* chalcopyrite copper indium telluride, at a pressure of 3 GPa: PBEsol cell parameter a 6.080 Å, cell parameter along the c axis 12.17 Å, ρ_calc 6.400 g/cm^3, mean nearest-neighbour distance 2.574 Å, distance from copper to the closest atom in its first coordination shell 2.509 Å, longest Cu–X distance (X = first-shell neighbor) 2.509 Å; vs measured: CuInTe2 (I-42d) at ambient pressure: a = 6.179, c = 12.36 Å; CuInTe2 (chalcopyrite, I-42d) at ambient pressure: density 6.1 g/cm³
* HfZrTi₂N₂ (Amm2): PBE calculated band gap 0.00 eV
* ditantalum silicide (Ta₂Si) (I4/mcm): PBEsol ρλ product along [001] 15.65 10⁻¹⁶ Ω m²
* gallium antimonide-I, -2.4% (001) biaxial strain: PBEsol mean atomic volume 27.7 Å³/atom
* Hf3ZrN4 (Pm-3m): PBEsol electrical resistivity at 300 K 11.0 micro-ohm cm
* CaAuP (F4̄3m): PBEsol ρ_calc 6.920 g/cm^3, mean nearest-neighbour distance 2.754 Å, cell parameter a 6.360 Å, mean distance between the phosphorus site and the 4 closest atoms 2.754 Å
* K3AuO (Pm-3m): LDA electron effective mass 0.31 m0
* Sc₂GaN₃ (Immm): r2SCAN calculated Eg^dir 2.103 eV
* AgMgPdSn (F4̄3m): PBEsol second-order elastic constant C44 56.30 GPa, νH 0.381
* hexagonal nickel antimonide, at a pressure of 10 GPa: PBEsol mean atomic volume 15.8 Å³/atom; vs measured: NiSb (P63/mmc) at ambient pressure: volume 17.22 Å³/atom (diffraction)
* Ba4SeO3 (Pm-3m): PBE polycrystalline transverse sound velocity 2.378 km s⁻¹, θD^el 264.3 K
* C15 CaPt₂: r2SCAN EPC constant λ 0.538, electron mean free path λ (300 K) 4.912 nm
* TiAgAl (I4mm): PBEsol bulk modulus 122 GPa
* TlYS₂ (R3̄m): GLLB-SC calculated band gap 2.70 eV
* LaZn5 (P6/mmm): r2SCAN mean atomic volume 17.8 Å³/atom; vs measured: volume 18.36 Å³/atom (296 K, diffraction)
* B₃Sb₂As (Imm2): PBE mh* (harmonic average over directions) 0.223 m0
* zinc-blende ZnTe: AM05 (remark: doubtful: it includes the strain energy of another functional's geometry) E − EWZ -5.78 meV/atom
* Al₂AsSb (P4̄m2), +1% (001) biaxial strain: PBEsol+SOC (remark: without LO-TO splitting) maximum zone-center phonon frequency (no LO-TO splitting) 349 cm⁻¹
* aluminum (Al) (Fm3̄m), +1% [110] uniaxial strain, lateral dimensions fixed: PBEsol electrical resistivity at 300 K 2.4 micro-ohm cm; vs measured: unstrained Al (fcc, Fm-3m): resistivity 2.66 μΩ cm (300 K, eddy current conductivity)
* BeZn₂S₃ (P3m1): PET-OMat-S+D3(BJ) (machine-learned potential) frequency of the lowest Γ-point optical mode (negative values denote imaginary frequencies) 62.19 cm⁻¹, average κL at room temperature 22.27 W/(m·K), κL (⊥ c, 300 K) 23.42 W/(m·K), phonon thermal conductivity along the c-axis at room temperature 19.95 W/(m·K), average lattice thermal conductivity of the isotopically pure crystal at room temperature 23.58 W/(m·K)
* hexagonal close-packed zirconium, at a pressure of 3 GPa: PBEsol bulk modulus 108 GPa; vs measured: Zr (P63/mmc) at ambient pressure: bulk modulus 94.5 GPa (adiabatic, ultrasonics)
* Ca₂PI (R3̄m): mBJ mh* (harmonic average over directions) 0.921 m0
* CaMg₂As₂ (P3̄m1): PBEsol mean atomic volume 22.9 Å³/atom; vs measured: volume 23.26 Å³/atom (diffraction)
* WSiC₂ (P3m1): PET-OMAD-S (machine-learned potential) (remark: without LO-TO splitting) maximum zone-center phonon frequency (no LO-TO splitting) 779 cm⁻¹
* alpha-molybdenum diboride, at a pressure of 16 GPa: r2SCAN calculated band gap 0.00 eV; vs measured: MoB2 (hexagonal, P6/mmm) at ambient pressure: band gap 0 eV (metallic, no gap)
* B2NP (P-4m2): LDA (remark: doubtful: it includes the strain energy of another functional's geometry) ΔEf -0.54 eV atom⁻¹
* ZrCu (P4/nmm): r2SCAN electrical resistivity at 300 K 19.2 micro-ohm cm; vs measured: ZrCu (amorphous): resistivity 178 μΩ cm (metallic glass)
* TiSi₂C₃ (I4̄m2): rSCAN calculated Eg^dir 1.156 eV
* rock-salt strontium telluride (Fm3̄m): GW (G0W0@PBE) calculated band gap 2.75 eV; vs measured: smallest direct gap 3.6 eV (optical spectroscopy)
* cubic perovskite KTO, -2% (001) biaxial strain: PBE mean atomic volume 12.4 Å³/atom; vs measured: unstrained KTaO3 (Pm-3m): volume 12.69 Å³/atom (298 K, diffraction)
* tetra-auricupride (AuCu), +0.5% (001) biaxial strain: PBEsol cell parameter a 2.855 Å, cell parameter along the c axis 3.494 Å, ρ_calc 15.19 g/cm^3, mean nearest-neighbour distance 2.670 Å, distance from gold to the closest atom in its first coordination shell 2.670 Å, longest Au–X distance (X = first-shell neighbor) 2.855 Å; vs measured: unstrained AuCu (tetra-auricupride, P4/mmm): density 15.03 g/cm³; unstrained AuCu (P4/mmm): a = 2.8, c = 3.67 Å (diffraction)
* cristobalite-type boron arsenate, at a pressure of 2.5 GPa: PBEsol (remark: without LO-TO splitting) maximum zone-center phonon frequency (no LO-TO splitting) 937 cm⁻¹